[PET-OMat-S (machine-learned potential)] D022 TaPd3 [I4/mmm], V substituting for Pd (site 1 of 2), 1 in 27: substitutional energy = 1.2 eV
[PBEsol] cubic PtYLiGe [F-43m]: V/N = 17 Å³/atom
[BEEF-vdW] orthorhombic MgBa2P2 [Cmc21]: harmonic mean of the directional hole effective masses = 0.549 mₑ
[HSE06] monoclinic W2Ta2Se7Te [Pm], point defect v_{W}^{0} (next to 4 Se and 2 Te), 24-atom cell, from the pure elements (remark: doubtful: it includes the strain energy of another functional's geometry): formation energy = 2.7 eV
[HSE06] monoclinic Mo4BiY3N12 [C2]: median of the energy distribution of optical transitions = 5.503 eV
[rMS-RPBEl] cubic BiSnIn [F-43m] (remark: doubtful): average DOS within approximately ±0.4 eV of the Fermi level = 0.299 states/eV per atom
[r2SCAN+D4] Bi2S3 [R-3c], (0001) surface, 6.2 Å film: surface energy γ = 0.4 J/m2
[DD-RSH-CAM] tetragonal scandium orthoniobate [I41/a]: computed electronic band gap = 5.8 eV; vs expt.: ScNbO4 (monoclinic wolframite-type, P2/c): band gap 4.8 eV (powder, UV-vis diffuse reflectance)
[PBEsol] tetragonal GaIn2PSb2 (100) surface [I-4m2], 10.9 Å film: surface energy γ = 0.5 J/m2
[r2SCAN] HfTi2VN4 [P4mm], Zr substituting for Ti (site 1 of 2), 1 in 8: length of lattice vector a = 3.058 angstrom, unit-cell parameter c = 8.648 angstrom, mean dopant–neighbour distance over the 6 closest atoms = 2.207 angstrom, volume change per atom = 1.631 %
[r2SCAN] orthorhombic AlGa5Mn6 (010) surface [Cmmm], 17.1 Å film: surface energy γ = 1.2 J/m2
[v2-sregTM] Al4PtGe, (101)-oriented slab, about 14 Å thick (on the ordered crystal's own axes), with Tl for the outermost Al: computed electronic band gap = 0.0 eV
[LDA] Pd2Te2SeS, point defect B_{Se} in a sheet, 1 in 4: average DOS within approximately ±0.4 eV of the Fermi level = 0.489 states/eV per atom
[r2SCAN] In6Al2P5As3 [P1], neutral P vacancy (site 3 of 5), 32-atom cell: average outward displacement of the defect's nearest neighbors = -0.193 angstrom, max. displacement of host atoms = 0.703 angstrom
[PBEsol] monoclinic Sc3AsTe (100) surface [P21/m], 19.2 Å film: average DOS within approximately ±0.2 eV of the Fermi level = 1.016 states/eV per atom
[r2SCAN] trigonal Ge9Si2C [P3m1], point defect P_{Si} (site 2 of 2), 1 in 6: average DOS within approximately ±0.4 eV of the Fermi level = 0.138 states/eV per atom